rhombohedral HfTeHI (space group R3m, rhombohedral), +2.25% shear deformation between [1-100] and [0001]; SOGGA11; hole mass (harmonic mean over directions): 0.617 m_e
monoclinic Cd3Zn4Te7 (space group Cm, monoclinic); r2SCAN; hole mass (harmonic mean over directions): 0.245 m_e; shear modulus (Hill average): 19.47 GPa; Young's modulus (Hill average): 51.08 GPa; Poisson's ratio (Hill average): 0.312; longitudinal speed of sound in a polycrystal: 3.547 km/s
tetragonal CsInSe (space group P4/nmm, tetragonal); PBEsol (remark: doubtful); hole mass (harmonic mean over directions): 1.075 m_e
triclinic NaAgI6 (space group P-1, triclinic); MS-PBEl (remark: doubtful); hole mass (harmonic mean over directions): 1.015 m_e
SnS2, sheet; r2SCAN; hole mass (harmonic mean over directions): 0.472 m_e
In2Ga3P4As (space group R3m); r2SCAN; hole mass (harmonic mean over directions): 0.231 m_e
tetragonal CsAuBr2 (space group P4/nmm, tetragonal); r2SCAN; hole mass (harmonic mean over directions): 1.320 m_e
tetragonal ordered Si0.5Sn0.5 (space group I-4, tetragonal); PBEsol; hole mass (harmonic mean over directions): 0.105 m_e; shear modulus (Hill average): 38.23 GPa; Young's modulus (Hill average): 95.33 GPa; elastic constant C11: 106.3 GPa; elastic constant C12: 37.53 GPa
monoclinic AuTlBr4 (space group C2/m, monoclinic); LDA (remark: doubtful); hole mass (harmonic mean over directions): 1.186 m_e
delafossite CuInO2 (space group R-3m, rhombohedral), +2.25% shear deformation between [0001] and [11-20]; PBEsol (remark: doubtful); hole mass (harmonic mean over directions): 3.063 m_e
orthorhombic ZnHF (space group Pmn2_1, orthorhombic), in the MgHF lattice; r2SCAN; hole mass (harmonic mean over directions): 0.608 m_e; median energy of the optical transitions: 6.636 eV
SbB4N5 (space group I-4); rVV10; hole mass (harmonic mean over directions): 1.313 m_e
monoclinic GeSi13 (space group Cm, monoclinic), +1.6% strain along [010], no Poisson relaxation; GFN1-xTB (tight binding); hole mass (harmonic mean over directions): 0.302 m_e
monoclinic C18H10Cl2O2S2 (space group P2_1/c, monoclinic); r²SCAN+D3(BJ); hole mass (harmonic mean over directions): 2.882 m_e
trigonal Cs2MnF6 (space group P-3m1, trigonal); r2SCAN (remark: doubtful); hole mass (harmonic mean over directions): 7.347 m_e
orthorhombic Ag2POF5 (space group Imm2, orthorhombic), in the Ag2AsOF5 lattice; SOGGA (remark: doubtful); hole mass (harmonic mean over directions): 6.119 m_e
monoclinic CdGeBr4 (space group C2/m, monoclinic); LDA (remark: doubtful); hole mass (harmonic mean over directions): 1.292 m_e
orthorhombic CsPbBr3 (space group Pnma, orthorhombic), -1.5% biaxial strain parallel to (010); r²SCAN+rVV10; hole mass (harmonic mean over directions): 1.445 m_e [expt.: unstrained CsPbBr3 (Pnma): hole mass = 0.24 m_e (single crystal, angle-resolved photoelectron spectroscopy)]
orthorhombic Mg3SSe2 (space group Immm, orthorhombic); WC (remark: doubtful); hole mass (harmonic mean over directions): 0.721 m_e
cubic SiH4 (space group I-43m, cubic); r²SCAN+rVV10; hole mass (harmonic mean over directions): 1.253 m_e
RbKCl2F12 (space group R-3); r2SCAN; hole mass (harmonic mean over directions): 5.833 m_e
rhombohedral CaAlSbS (space group R3m, rhombohedral); TASK (remark: doubtful); hole mass (harmonic mean over directions): 0.306 m_e
triclinic C15H15N3O2 (space group P-1, triclinic), at 4 GPa; vdW-DF2; hole mass (harmonic mean over directions): 2.294 m_e
monoclinic Mg2Pb4I11Br (space group Pm, monoclinic); r²SCAN+rVV10; hole mass (harmonic mean over directions): 1.193 m_e; shear modulus (Hill average): 7.40 GPa; Young's modulus (Hill average): 19.10 GPa; Poisson's ratio (Hill average): 0.291